First-principles data

Task: estimate the r2SCAN result for LaNiSb (lanthanum nickel antimonide) (space group P6$_{3}$/mmc).
Answer: bulk modulus K 87 GPa

Task: estimate the r2SCAN+rVV10 result for ThPtSn (space group F-43m).
Answer: bulk modulus K 121 GPa

Task: estimate the r2SCAN+rVV10 result for Mo8O23 (space group P2/c) (no spin).
Answer: bulk modulus K 108 GPa

Task: estimate the r2SCAN+U result for manganese oxyhydroxide (space group Pnma).
Answer: bulk modulus K 96 GPa
Measurements on it find a bulk modulus of 84 GPa (powder, energy-dispersive XRD in a multi-anvil press).

Task: estimate the r2SCAN result for imiterite Ag$_{2}$HgS$_{2}$.
Answer: bulk modulus K 61 GPa

Q: What does r2SCAN give for C14 ScMn2 (space group P63/mmc) (no spin)?
A: The bulk modulus K is 183 GPa.

Q: What does r2SCAN give for CsYZnSe3 (space group Cmcm)?
A: The bulk modulus K is 27 GPa.

Task: estimate the r2SCAN result for YAuSi (yttrium gold silicide) (space group P6$_{3}$/mmc).
Answer: bulk modulus K 107 GPa

Task: estimate the PBE result for CrTiO$_{4}$ (chromium titanium oxide) (space group Cmmm).
Answer: bulk modulus K 210 GPa

Task: estimate the r2SCAN result for ScNiGe (scandium nickel germanide) (space group P6$_{3}$/mmc).
Answer: bulk modulus K 124 GPa

Task: estimate the r2SCAN+rVV10 result for K$_{2}$AgBi intermetallic (space group Cmcm).
Answer: bulk modulus K 19 GPa

Task: estimate the r2SCAN result for V$_{3}$SiC (space group Cmcm).
Answer: bulk modulus K 230 GPa